Crystal	Symmetry	Method	Average volume per atom [Å³ per atom]	measured
TiRh	P4/mmm	B3LYP	15.1	volume = 14.60 Å³/atom (diffraction)
fcc Ir	-	optB88-vdW	14.6	volume = 14.15 Å³/atom (diffraction)
cubic Laves phase YIr2	-	HSE06	17.7	volume = 17.58 Å³/atom (diffraction)
Na2SrGeS4	R3c	r2SCAN+D3	22.8	volume = 23.15 Å³/atom (296 K, diffraction)
EuCdGeS4	Ama2	vdW-DF-cx	22.9	-
CsGdCdSe3	Cmcm	rev-vdW-DF2	31.5	volume = 31.48 Å³/atom (153 K, diffraction)
ScAg2	I4/mmm	PET-OMat (a learned potential that was trained on PBE), at its own relaxed structure and not DFT's	19.0	-
cubic BSb	-	r2SCAN	18.1	-
Nd10OSe14	I4_1/acd	SCAN	25.6	volume = 25.10 Å³/atom (293 K, diffraction)
tetragonal USi2	-	PBE	18.0	volume = 18.14 Å³/atom (diffraction)
half-Heusler TiCoSn	-	r2SCAN+D3	17.1	volume = 17.97 Å³/atom (diffraction)
CoSb2O6	P4_2/mnm	vdW-DF-cx	11.4	volume = 11.14 Å³/atom (diffraction)